DFT results

At the r2SCAN meta-GGA level, Pr2Pt6Ga [No. 12] shows a calculated density of 14.85 g/cm³, an energy above the convex hull of competing phases of -1 meV per atom and a D(E_F) of 0.42 per eV per atom.
At the r2SCAN meta-GGA level, a neutral oxygen vacancy defect in AlRu2O6 [No. 136] shows a vacancy-induced change in total magnetic moment of 0.27 Bohr magnetons.
According to r2SCAN+rVV10, a CaIn2(10-13) slab [No. 194] has a surface energy σ of 0.98 J/m^2.
At the r2SCAN meta-GGA level, zircon-type yttrium vanadate shows an atomic volume of 13.3 A^3/atom. When it is measured, the volume is 13.28 Å³/atom (diffraction).
At the r2SCAN+rVV10 level, AgCuCdGeSe4 [No. 82] shows a ΔH_f of -0.38 eV per atom.
At the r2SCAN meta-GGA level, Y6WO12 [No. 148] shows a r2SCAN electronic dielectric constant of 4.21.
According to r2SCAN meta-GGA, a PrZnAl(11-2) slab [No. 12] has a vacuum work function of 3.37 eV.
At the r2SCAN+rVV10 level, TaVReS6 [P1] shows an E_exfol of 24.8 meV/Å² and an exfoliation energy without dispersion correction of 5.17 meV/Å².
At the r2SCAN meta-GGA level, a Sc3Mg4Al(001) slab [No. 71] (remark: on the ScMg side of (001), next to Sc) shows a dissociation barrier of adsorbed H2 (r2SCAN) of 0.07 eV and a H2 dissociation TS energy (r2SCAN) of -0.28 eV.
According to r2SCAN+U, the (110) surface of Ni2TiO4 [Fd-3m] has a surface energy σ of 1.69 J/m^2.
According to r2SCAN+rVV10, NaGaGeS4 [No. 82] has a ΔH_f of -0.82 eV per atom.
At the r2SCAN meta-GGA level, Sc4SeS2 [No. 63] shows a net spin moment of 0.00 μB/atom.
At the HSE06 hybrid DFT level, FePt7N16 [R-3] shows a calculated energy gap of 0.94 eV.
At the r2SCAN+rVV10 level, La2Mg5Zn12 [No. 166] shows an atomic volume of 17.9 A^3/atom.
According to r2SCAN meta-GGA, a Ca3Au(010) slab [No. 62] has a vacuum work function of 2.73 eV.
At the r2SCANh level, Zn8Al15RhO32 [No. 166] shows a calculated energy gap of 4.49 eV.
According to r2SCAN meta-GGA, a Cd2TiO4(110) slab [No. 227] has a surface energy σ of 1.11 J/m^2.
According to G0W0 from r2SCAN, chromic fluoride [No. 167] (start: r²SCAN) has a r2SCAN+G0W0 band gap of 5.93 eV, a G0W0/r2SCAN lowest spin-allowed direct bandgap of 5.95 eV, a spin splitting of the conduction band edge (r2SCAN+G0W0) of 0.00 eV and an exchange splitting of the valence band maximum from G₀W₀ on top of r²SCAN of 0.00 eV.
According to r2SCAN meta-GGA, a TaCu(001) slab [No. 129] has a vacuum work function of 3.66 eV.
According to r2SCAN meta-GGA, CaGe7P10 [P1] has a ΔH_f of -0.11 eV per atom.
At the r2SCAN+U level, LiVSi2O6 [C2/c] shows an incompressibility of 133 GPa.
According to DD-r2SCANH with spin-orbit coupling, AlGeO3 [No. 162] has a DD-r²SCANH E_g(min. direct) − E_g(fundamental) of 0.00 eV.
According to DFT (PBEsol), Zr3AlC [Cmcm] has a net spin moment of 0.00 μB/atom.
According to r2SCAN+U, the (110) surface of Pb2MgTeO6 [C2/m] has a surface energy σ of 0.90 J/m^2.